Bulk modulus: calculated and measured

antiperovskite Na3OBr: calculated: AFQMC on the volume (with the RPA's size correction) 30.5 GPa; the RPA on the bulk modulus (on PBEsol's orbitals) 35 GPa; DFT (r2SCAN) 36 GPa | measured: 58.6 GPa (cubic)
Ir3Ge7-type Mo3Sb7: calculated: DFT (r2SCAN) 116 GPa | measured: 112 GPa (cubic, single crystal, 300 K, inelastic x-ray scattering group velocities); 117 GPa (300 K, resonant ultrasound spectroscopy)
YbFe2Ge2 (I4/mmm): calculated: DFT (r2SCAN) 92.6 GPa | measured: 161 GPa (powder, 295 K, synchrotron XRD in a diamond anvil cell to 53 GPa)
fluorite NpO2: calculated: DFT (PBEsol) 221.1 GPa; PET-OMat-S (machine-learned potential) 177.2 GPa; DFT (r2SCAN) 212 GPa | measured: 200 GPa